Computed values

When LaSc₂Co₉ intermetallic [R-3m] is calculated with r²SCAN, the quadrupole coupling size (Sc) is 3.15 MHz and the highest NQR line (Sc) is 0.675 MHz.
We ran r2SCAN+rVV10 on the 237Np Mössbauer spectrum of Cs2Y2NpS6 [C2/m] and found that its isomer shift against NpAl2 (Np) is -4 mm/s.
We ran r²SCAN on Sc₅Ir₆Sn intermetallic [Immm] and found that its resistivity times mean free path along worst axis is 93.5 ×10⁻¹⁶ Ω m² and its spin polarisation of current is 78 %.
We ran r2SCAN+rVV10 on Br₂ClK₃ [P-3m1] and found that its quadrupole coupling size (Cl) is 1.31 MHz and its highest NQR line (Cl) is 0.657 MHz.
When La₂MgBi₅ intermetallic [Cmmm] is calculated with r2SCAN+rVV10, the interband ε2 (3 eV) is 14 and the interband ε2 (5 eV) is 6.3.
When the cesium potassium cadmium chloride Cs₃K₃CdCl₈ [R-3m] is calculated with r2SCAN+rVV10, the electrons per atom (filled shells, Cs 5p) is 6.0, the band centre from the valence band top (filled shells, Cs 5p) is -6.07 eV, the electrons per atom (filled shells, K 3p) is 6.0, the band centre from the valence band top (filled shells, K 3p) is -10.98 eV, the electrons per atom (filled shells, Cd 4d) is 10 and the band centre from the valence band top (filled shells, Cd 4d) is -5.96 eV.
We ran r2SCAN+rVV10 on PS₂ScSe₂ [P-1] and found that its band centre from the valence band top (filled shells, S 3p) is -2.69 eV.
When La₂Ag₃ZnGa₄ intermetallic [P-4m2] is calculated with r²SCAN, the shear modulus is 33.7 GPa, the Young's modulus is 88.8 GPa, the Poisson ratio is 0.32, the density is 7.54 g/cm³, the hydrostatic bulk modulus is 81.9 GPa and the universal anisotropy index is 0.61.
We ran r2SCAN+rVV10 on C10H10N4 [P21212] and found that its distance to the next valence band is 0.13 eV.
When YbPdAl intermetallic [Pnma] is calculated with r²SCAN, the shear modulus is 32.2 GPa, the Young's modulus is 86.2 GPa, the Poisson ratio is 0.34, the density is 8.65 g/cm³, the hydrostatic bulk modulus is 87.8 GPa and the universal anisotropy index is 0.54.
We ran r2SCAN+rVV10 on the strontium tin arsenide SrSn₂As₂ [R-3m] and found that its states at the Fermi level is 0.017 per eV per atom.
We ran r²SCAN on YPd₈Au₂ intermetallic [C2/m] and found that its resistivity times mean free path along worst axis is 19.9 ×10⁻¹⁶ Ω m².
Experiment gives LaVO4 (monoclinic monazite, P21/c) a band gap of 3.5 eV (powder). When the lanthanum vanadium oxide LaVO₄ [P4/nbm] is calculated with r²SCAN, the r2SCAN gap without the coupling is 2.93 eV.
When YZn₁₀Ga₂ intermetallic [Fmmm] is calculated with r²SCAN, the nearest neighbours (Zn–Zn) is 2.51 Å, the nearest neighbours (Zn–Ga) is 2.59 Å and the nearest neighbours (Y–Zn) is 3.11 Å.
We ran r²SCAN on the lanthanum zinc antimonide LaZn₂Sb₂ [Cmcm] and found that its volume is 24.4 Å³ per atom.
We ran r²SCAN on Sc2Mn3Ni [C2/m] and found that its elastic constant (C11) is 136 GPa, its elastic constant (C12) is 42.0 GPa, its elastic constant (C13) is 41.4 GPa, its elastic constant (C22) is 123 GPa, its elastic constant (C23) is 40.3 GPa and its elastic constant (C33) is 181 GPa.
When ordered Ga₀.₅Al₁.₅O₃ [P-1] is calculated with r²SCAN, the electron effective mass is 0.39 electron masses.
We ran r²SCAN on CrMnRu₂ intermetallic [Amm2] and found that its mean spins with what they induce (Cr) is 2.15 μB and its mean spins with what they induce (Mn) is 2.49 μB.
We ran r2SCAN+rVV10 on ZnPSeS2 [C2/m] and found that its mean Bader charge (Zn) is 0.97 e, its mean Bader charge (P) is 0.98 e, its mean Bader charge (Se) is -0.42 e and its mean Bader charge (S) is -0.76 e.
We ran r²SCAN on the lithium strontium bismuth oxide LiSr₃BiO₆ [C2/c] and found that its volume is 14.8 Å³ per atom.
When the copper palladium fluoride Cu₂PdF₈ [C2/m] is calculated with r2SCAN+rVV10, the gap slope with pressure is -18.1 meV/GPa, the calculated gap slope with log volume is 0.70 eV, the log moment slope with log volume is -0.16 and the hydrostatic bulk modulus is 38.8 GPa.
We ran r²SCAN on the iron nickel platinum nitride FeNi₂PtN [P4/mmm] and found that its interband ε2 (0.5 eV) is 44, its interband ε2 (0.75 eV) is 41, its interband ε2 (1 eV) is 39, its interband ε2 (1.25 eV) is 32, its interband ε2 (1.5 eV) is 26 and its interband ε2 (2 eV) is 21.
We ran r²SCAN on FO₃TiY [C2/m] and found that its electron effective mass is 5.30 electron masses.
We ran r2SCAN+rVV10 on HfP₂Se₆ [R3] and found that its electron density of states mass is 4.9 m_e, its effective density of conduction states at 300 K is 2.7e+20 per cm³, its distance to the next conduction band is 0.40 eV, its hole mass is 1.7 m_e, its hole density of states mass is 5.3 m_e and its effective density of valence states at 300 K is 3e+20 per cm³.
When the gold gallium tin antimonide Au₇GaSn₂Sb₂ [I4/mmm] is calculated with r²SCAN, the states at the Fermi level is 0.40 per eV per atom.
When ordered Zr₀.₅Ti₀.₅Pt₃ [P6₃/mmc] is calculated with r²SCAN, the states at the Fermi level per eV per atom of its element (Zr 4d) is 0.058, the states at the Fermi level per eV per atom of its element (Ti 3d) is 0.29 and the states at the Fermi level per eV per atom of its element (Pt 5d) is 0.079.
When CaY2Ir2 [P4/mbm] is calculated with r²SCAN, the field gradient Vzz (Ca) is 4.68 ×10²¹ V/m², the field gradient's asymmetry (Ca) is 0.00, the quadrupole coupling size (Ca) is 4.62 MHz, the highest NQR line (Ca) is 0.990 MHz, the field gradient Vzz (Y) is 6.35 ×10²¹ V/m² and the field gradient's asymmetry (Y) is 0.26.
When MgOs2O6 [P42/mnm] is calculated with r²SCAN, the mean Bader basin volume (Mg) is 4.6 Å³, the mean Bader basin volume (Os) is 10.7 Å³ and the mean Bader basin volume (O) is 11.9 Å³.
We ran r²SCAN on the zirconium titanium palladium antimonide ZrTi₂Pd₄Sb₄ [I-42m] and found that its mean Bader basin volume (Zr) is 14.7 Å³, its mean Bader basin volume (Ti) is 11.5 Å³, its mean Bader basin volume (Pd) is 22.4 Å³ and its mean Bader basin volume (Sb) is 28.0 Å³.
We ran r²SCAN on TiPd₂ intermetallic [Immm] and found that its electrons per atom (filled shells, Ti 3d) is 2.7, its band centre from the Fermi level (filled shells, Ti 3d) is -2.20 eV, its electrons per atom (filled shells, Pd 4d) is 9.3 and its band centre from the Fermi level (filled shells, Pd 4d) is -3.29 eV.
We ran r²SCAN on TiV5Pd2 [P-4m2] and found that its mean Bader charge (Ti) is 1.11 e, its mean Bader charge (V) is 0.54 e and its mean Bader charge (Pd) is -1.92 e.
When the hafnium iron boride Hf₂FeB₂ [Cmmm] is calculated with r²SCAN, the sizes of spin moments (with spin-orbit coupling, Fe) is 1.57 μB.